optB88-vdW gives HfMo<sub>3</sub>Ti<sub>2</sub>N<sub>6</sub> in P3m1 a DOS within ~0.4 eV of E<sub>F</sub> of 0.435 states/eV per atom. PBEsol predicts that Ni<sub>8</sub>AgAu<sub>3</sub> in P-6m2 has a mean atomic volume of 13 Å3/atom. LDA predicts that SrSiF<sub>6</sub> (strontium fluorosilicate) in R-3 has a formation enthalpy of -3.8 eV/atom. HSE06 predicts that AgLi2AsTe4 in I-42m (on the lattice of AgCu2AsTe4) has a calculated E<sub>g</sub> (direct) of 1.054 eV. PET-MAD-S 1.6 (machine-learned potential) predicts that Sc<sub>2</sub>Cu<sub>2</sub>Al<sub>2</sub>InSn in Cmmm ((100)-plane biaxial strain: +1.5%) has a strain-induced change in total energy of 3.392 meV atom⁻¹ and a mean in-plane stress σ<sub>∥</sub> (positive = tensile) of 1.963 GPa. optPBE-vdW predicts that COS in R3m (at 6 GPa) has a calculated bandgap of 3.9 eV. PBEsol+DMFT gives Sr<sub>3</sub>Cr<sub>2</sub>C<sub>8</sub> in R-3m a maximum PM-phase persistent d-shell moment of 0.473 Bohr magnetons, a largest equal-time local magnetic moment of any d shell of 1.893 Bohr magnetons and an effective mass enhancement of 1.289. PBEsol gives G-phase MnAl<sub>12</sub> a mean atomic volume of 16 Å3/atom. Measurements on C5H10N2O7P2 (P-1) at ambient pressure find a volume of 9.14 Å³/atom (298 K, diffraction). PET-MAD-S 1.6+D3(BJ) (machine-learned potential) gives C5H10N2O7P2 in P-1 (at 4 GPa) a mean atomic volume of 8 Å3/atom. SOGGA11 predicts that Zr<sub>4</sub>NiPd<sub>3</sub>P<sub>4</sub> in Fmm2 (remark: doubtful: it includes the strain energy of another functional's geometry) has a formation enthalpy of -0.7 eV/atom. PBEsol predicts that Zr<sub>5</sub>In<sub>2</sub>Ge in I4/mmm has a DOS within ~0.2 eV of E<sub>F</sub> of 0.842 states/eV per atom. HSE06+D3(BJ) gives C<sub>6</sub>H<sub>4</sub>ClNO in P2<sub>1</sub> (at 0.5 GPa) an electron effective mass m* of 5.97 m_0. DD-r2SCANH gives CTe2 in P42/mnm (at 2 GPa) a calculated bandgap of 0.8 eV. PBEsol predicts that Cu<sub>2</sub>ZnSiO<sub>4</sub> in C2/m has a calculated E<sub>g</sub> (direct) of 1.604 eV. r2SCAN gives NaLiCuF6 in P-31c a spin polarisation in the vicinity of the Fermi level of 98.04 % and a maximum spin magnetic moment on a single atom of 0.591 Bohr magnetons. PET-OMAD-S (machine-learned potential) gives Sr2GePtO6 in Fm-3m (remark: without LO-TO splitting) a highest Γ-point phonon frequency of 799 1/cm. PET-OMat-S (machine-learned potential) predicts that Pt<sub>2</sub>Pd<sub>3</sub>Si<sub>4</sub> in P3m1 has a Voigt–Reuss–Hill shear modulus of 21.15 GPa, a Young's modulus E in the Hill approximation of 60.02 GPa, an elastic stiffness c11 of 130.9 GPa, an elastic stiffness c12 of 107.0 GPa, an elastic stiffness c13 of 116.4 GPa and an elastic stiffness c33 of 212.5 GPa. GFN1-xTB (tight binding) predicts that Mo2SSe3 in P21/m (remark: doubtful: it relaxed to a cell whose proportions differ from the given one's by over 8%) has a mean atomic volume of 20 Å3/atom. MS0 gives TiVNi2Si4 in P4/mmm (P4/mmm order with 33% unlike pairs) a magnetic moment per atom of 0.1 Bohr magnetons per atom. rVV10 gives C<sub>2</sub>H<sub>4</sub>N<sub>2</sub>S<sub>2</sub> in P2<sub>1</sub>/c an electron effective mass m* of 1.34 m_0. In the lab, MgGeO3 (Pnma) shows a bulk modulus of 229 GPa (perovskite). rigid-ion Morse (force field) gives perovskite MgGeO3 in Pnma a bulk modulus K of 219 GPa. PET-OMAD-S (machine-learned potential) predicts that SrCaPd<sub>2</sub>Cd<sub>4</sub>Si<sub>2</sub> in C2 has a lowest Γ-point phonon frequency excluding acoustic modes (imaginary reported as negative) of 50.36 1/cm. HSE06 predicts that MgCdGe in F-43m has a mean atomic volume of 22 Å3/atom. r2SCAN+D3(BJ) predicts that Ge<sub>3</sub>Cl<sub>8</sub> in F-43c has a calculated E<sub>g</sub> (direct) of 3.984 eV. HSE06 gives Zr<sub>2</sub>Si<sub>2</sub>CGe<sub>3</sub> in Cmm2 a calculated bandgap of 0.0 eV. HSE06 gives Co2Cu7 in P-31m a formation enthalpy of 0.0 eV/atom. MACE-MPA-0 (machine-learned potential) predicts that In<sub>5</sub>GaS<sub>8</sub> in I-4 has an elastic stiffness c44 of 13.34 GPa, a Poisson's ratio (Hill) of 0.338, a longitudinal sound velocity v<sub>l</sub> (polycrystalline) of 3.771 km/s, an aggregate shear-wave velocity V<sub>S</sub> of 1.866 km/s and an elastic-constant Debye temperature T<sub>D</sub> of 214.1 K. rev-vdW-DF2 predicts that SbN2F5 in Immm has a formation enthalpy of -1.7 eV/atom. r2SCAN gives ScTaCo in P4/nbm a formation enthalpy of -0.1 eV/atom. HSE06 gives La4Li4SiGe3 in C2 a formation enthalpy of -0.5 eV/atom. When C18H10Cl2O2S2 (P-1) at ambient pressure is measured, the volume is 11.20 Å³/atom (130 K, diffraction). r2SCAN+D4 predicts that C<sub>18</sub>H<sub>10</sub>Cl<sub>2</sub>O<sub>2</sub>S<sub>2</sub> in P-1 (at 8 GPa) has a mean atomic volume of 9 Å3/atom. LDA (VWN) predicts that RuAlCo in Pmm2 (remark: not the ground state) has a DOS within ~0.2 eV of E<sub>F</sub> of 0.696 states/eV per atom, a spin polarisation in the vicinity of the Fermi level of 4.12 % and a maximum spin magnetic moment on a single atom of 0.984 Bohr magnetons.